First-principles data

ordered Ga0.8Al0.2Sb in Cm, neutral antimony antisite on the gallium site (site 3 of 4), 30-atom cell by DFT (r2SCAN) (remark: doubtful) → total magnetization of the cell 0.444 μ_B, highest spin moment of any atom 0.055 μ_B
silicon-I, (111) surface plane, 15.7 Å film, hydrogen-capped by hybrid DFT (HSE06) → theoretical E_gap 1.51 eV [experiment: bulk Si (Fd-3m): band gap = 1.1 eV (bulk)]
Na3SbO3 in I-43m, phosphorus-on-oxygen substitution, 1 in 12 by DFT (PBE) (remark: doubtful: it includes the strain energy of another functional's geometry) → substitution energy E_sub 5.07 eV
Cu3AlSc4 in Im-3m by DFT (r2SCAN) → density of states within about 0.4 eV of the Fermi energy 0.685 states/eV per atom, mixing energy relative to ScCu and ScAl in the Pm-3m structure 20.03 meV/atom
NbWCrN3 in P3m1 by DFT (PBEsol) → lattice parameter a 2.818 Å, lattice constant c 16.58 Å
Al3LuO6 in R3, neutral aluminum vacancy (site 2 of 3), 40-atom cell, from the pure elements by DFT (PBEsol) → ΔE_f 11.36 eV
SnHfO4 in P-421m by DFT (PBEsol) → lattice parameter a 4.800 Å, lattice constant c 6.441 Å
InAu in P4/mmm, (110) surface plane, 8.0 Å film by DFT (PBE) → average distance from each atom to its closest neighbor 2.977 Å, separation of the film's two opposite outermost atomic planes 5.430 Å, minimum distance between any two atoms 2.977 Å
SnMgNa2 in P63/mmc, (10-10) surface plane, 8.7 Å film by DFT (PBEsol) → workfunction 3.19 eV
AgAlO2 (silver aluminate) in P63/mmc, nitrogen-on-oxygen substitution, 1 in 16 by DFT (PBEsol) (remark: doubtful: the moment doesn't fit the electron count, so bands are partly filled on this k-mesh) → theoretical largest energy gap near the Fermi level 1.322 eV, theoretical HOMO-LUMO gap 0.000 eV [experiment: undoped AgAlO2 (Pna21): band gap = 2.83 eV]
PtSnS2Se2 in P2/m, two-dimensional (2D) nanosheet, 1 layer by rev-vdW-DF2 → theoretical minimum vertical band gap 1.113 eV
Nb2TaHf2C5 in C2/m by DFT (PBEsol) → density of states within about 0.4 eV of the Fermi energy 0.294 states/eV per atom
AgBiS in Pnma by PET-OMat-S (machine-learned potential) → bulk elastic modulus 33 GPa
ordered InP0.8As0.2 in I-4m2 by DFT (PBE) (remark: doubtful: the gap is so narrow that the bands may be inverted) → hole conductivity effective mass (directional harmonic mean) 0.053 m₀
MgZnO2 in Pmn21, (100) surface, 9.8 Å film by HSE06@PBE → EA 3.34 eV
NiMnCoFe in P4mm, (110) surface plane, 4.1 Å film by DFT (PBE) → density of states within about 0.2 eV of the Fermi energy 0.681 states/eV per atom, spin polarization P close to the Fermi level -35.37 %, highest spin moment of any atom 3.509 μ_B
BAlSb2 in R3m by DFT (LDA) → density of states within about 0.4 eV of the Fermi energy 0.066 states/eV per atom
Mn5O8 in C2/m, tungsten-on-manganese substitution (site 1 of 3), 1 in 10 by hybrid DFT (HSE06) → theoretical largest energy gap near the Fermi level 0.998 eV, theoretical HOMO-LUMO gap 0.998 eV, total magnetization of the cell 9 μ_B, highest spin moment of any atom 3.903 μ_B
ordered Zr0.5Ti0.5O2 in P21 by DFT (PBE) → theoretical E_gap 2.62 eV [experiment: Zr0.5Ti0.5O2 (alloy, Pbcn): band gap = 3.65 eV (diffuse reflectance at room temperature)]
Y2Be3As4 in P-6m2 by WC → isotropic shear modulus μ (Hill approximation) 33.77 GPa, Hill Young's modulus E_H 87.54 GPa, elastic modulus C11 141.0 GPa, elastic modulus C12 64.68 GPa, elastic modulus C13 32.10 GPa, elastic modulus C33 115.3 GPa
SiC4 in R3m, nitrogen-on-carbon substitution (site 8 of 8), 1 in 32 by HSE06+D3(BJ) → theoretical largest energy gap near the Fermi level 0.522 eV, theoretical HOMO-LUMO gap 0.000 eV
Cr3NbTa2N6 in P31m by PET-OMat-S (machine-learned potential) → bulk elastic modulus 195 GPa
MgGeTi2O6 in R3 by DFT (LDA) → hole conductivity effective mass (directional harmonic mean) 5.541 m₀, isotropic shear modulus μ (Hill approximation) 53.05 GPa, Hill Young's modulus E_H 143.8 GPa, highest zone-center phonon frequency of the computed cell 704.3 cm-1
Nb4Hf2B4C in C2 by DFT (PBE) → density of states within about 0.4 eV of the Fermi energy 0.357 states/eV per atom, mixing energy relative to Hf2Nb4C5 and Hf2Nb4B5 in the C2 structure -15.50 meV/atom